First-principles data

Calculations on tetradymite Bi2Te2S with SevenNet-l3i5+D3(BJ) (machine-learned potential) yield an average volume per atom of 30.4 Å³/atom. In experiments on it, the volume is 32.48 Å³/atom (diffraction). With TPSS, we obtain for Hf2TiSiO8 in P2/m, no. 10 a directional harmonic mean hole mass ⟨1/m_h*⟩⁻¹ of 1.847 m_0. Calculations on C8H6Te2 in P2_1/c, no. 14 with PBE0-1/3 yield a theoretical direct gap E_g,dir of 4.058 eV. Calculations on C7H10O5 in P21 (at 3 GPa) with MS-PBEl (remark: doubtful) yield a directional harmonic mean hole mass ⟨1/m_h*⟩⁻¹ of 6.797 m_0. With HSE06+D3(BJ), we obtain for C17H22B10 in P-1, no. 2 (at 4 GPa) a theoretical direct gap E_g,dir of 2.568 eV. With r²SCAN, we obtain for V2Ru4ZnSi in P4/nmm, no. 129 (+4.5% biaxial strain in the (100) plane) (remark: doubtful) an elastic strain energy of 64.68 meV per atom. Calculations on In2CuGeO5 in P3m1, no. 156 (on the lattice of Sc2CuGeO5) with PBEsol+DMFT yield a largest lasting magnetic moment of any d shell in the paramagnetic regime of 0.000 μB, a max. instantaneous d moment of 0.186 μB and a mass enhancement m*/m of 1.000. Calculations on Ag2HfS2Se in C2/m, no. 12 (+1% uniaxial strain along [010]) with HSE yield a theoretical band-gap energy of 1.98 eV. Calculations on Ag5PO4F2 in Amm2 (-3% uniaxial strain along [100]) with SOGGA yield an average volume per atom of 13.3 Å³/atom. Calculations on Ni2AgCu5 in C2/m (-1% biaxial strain in the (010) plane) with HISS yield a DOS within ~0.2 eV of E_F of 0.213 states/eV per atom, a spin polarization near E_F of -11.67 % and a highest spin magnetic moment among all atomic sites of 0.946 μB. With HSE, we obtain for CrPt2Al in P4/mmm, no. 123 (on the lattice of CrPt2Ga) a DOS within ~0.4 eV of E_F of 0.216 states/eV per atom and a highest spin magnetic moment among all atomic sites of 3.785 μB. Calculations on Be3HgS4 in P-43m with r²SCAN-L yield an effective mass of electrons of 0.23 m_0. Calculations on Ba2HfO4 in I4/mmm, no. 139 with HSE yield a theoretical band-gap energy of 4.89 eV. With HSE, we obtain for Y6FeBi2 in P-62m, no. 189 (remark: doubtful: it includes the strain energy of another functional's geometry) a formation enthalpy of -0.51 eV/atom. With r²SCAN, we obtain for FePt6Ni in P4/mmm (-1% biaxial strain in the (001) plane) (remark: doubtful) a spin polarization near E_F of -22.30 %. With r²SCAN, we obtain for Ca3Ag4In2 in C2/m, no. 12 (+1.2% uniaxial strain along [100]) a theoretical band-gap energy of 0.00 eV.